Formula & Symmetry & System & Functional & Remark & Result & experimental value \\
\hline
wurtzite CdS & P63mc & (10-10) surface, 10.9 Å film & HSE06@PBE & - & conduction band minimum below the vacuum level 4.3 eV & CdS (P63mc): electron affinity 4.8 eV (single crystal, photoemission) \\
2H-gallium monophosphide & - & $\mathrm{Ga_{i}}^{×}$ center, 36-atom supercell, Ga-rich conditions & r2SCAN+D3(BJ)-ATM & doubtful: it includes the strain energy of another functional's geometry & formation energy E$_f$ 3.6 eV & - \\